{"formula": "PbTiCl3I3", "sg": "P3", "case": "sheet, 2 layers", "xc": "PBE", "remark": "doubtful", "conduction band minimum below the vacuum level [eV]": 5.24}
{"formula": "Cs2NO8I", "sg": "I-4m2", "xc": "LDA", "ΔEf [eV/atom]": -0.71}
{"formula": "Heusler Co₂SnTi", "lab value": "ordered moment = 1.03 μB (for Co, Moment per Co)", "xc": "PBEsol", "average DOS within approximately ±0.4 eV of the Fermi level [states/eV per atom]": 0.555, "spin polarisation of the electronic states near the Fermi level [%]": 1.32, "highest spin moment of any atom [Bohr magnetons]": 1.015}
{"formula": "Nb2W4Ta", "sg": "Fmm2", "xc": "SCAN", "average DOS within approximately ±0.4 eV of the Fermi level [states/eV per atom]": 0.583}
{"formula": "As₂CaGaLi", "sg": "P3m1, No. 156", "xc": "HSE06", "theoretical bandgap energy [eV]": 0.20}
{"formula": "SSe₇Si₂Sn₂", "sg": "P1, No. 1", "xc": "PBE", "remark": "doubtful", "electron effective mass [m_e]": 0.92}
{"formula": "In2Ga3P2As3", "sg": "Imm2", "case": "(010) surface, 8.1 Å film", "xc": "LDA", "VBM depth below vacuum [eV]": 5.00}
{"formula": "ordered W₀.₅Mo₀.₅N", "sg": "P3m1, No. 156", "case": "neutral W vacancy (site 1 of 2), supercell size: 32 atoms, reference: pure elements", "xc": "PBEsol", "E_f [eV]": 0.49}
{"formula": "TaTe₄W", "sg": "P6̄m2, No. 187", "case": "Sb incorporated on the Te sublattice (next to 3 Ta), with 25% antimony", "xc": "revTPSS", "remark": "doubtful: the average over energy may be far from the value at the Fermi level itself, and can even change the other way", "average DOS within approximately ±0.4 eV of the Fermi level [states/eV per atom]": 0.428}
{"formula": "Cs₂F₆Ti", "sg": "P3̄m1, No. 164", "xc": "PBEsol", "average ε∞": 2.483, "polarization-averaged long-wavelength refractive index": 1.576, "optical birefringence (extraordinary minus ordinary)": -0.033}
{"formula": "C54 TiGe2", "sg": "Fddd", "case": "(100) surface, 6.3 Å film", "xc": "LDA", "remark": "doubtful: it includes the strain energy of another functional's geometry", "surface energy per unit area [J/m^2]": 1.92}
{"formula": "CGe₂Si₂Sn", "sg": "Cm, No. 8", "xc": "r2SCAN", "average volume per atom [Å³/atom]": 19.2}
{"formula": "Al₂CoIr", "case": "(110)-oriented film, thickness ~8 Å, Ni replacing the outermost Al atoms", "xc": "r2SCAN", "net spin moment [μ_B/atom]": 0.63}
{"formula": "Al₂Sb₂TiZr", "sg": "F222, No. 22", "xc": "PBEsol", "average DOS within approximately ±0.4 eV of the Fermi level [states/eV per atom]": 0.460}
{"formula": "Sb₂SeTe₂", "case": "neutral Sb-on-Se antisite in a sheet, supercell size: 35 atoms, reference: pure elements", "xc": "PBEsol", "E_f [eV]": 1.06}
{"formula": "dhcp Al", "sg": "P63/mmc", "case": "neutral Al vacancy (site 1 of 2), 48-atom cell, from the pure elements", "xc": "LDA", "remark": "doubtful: it includes the strain energy of another functional's geometry", "E_f [eV]": 0.64}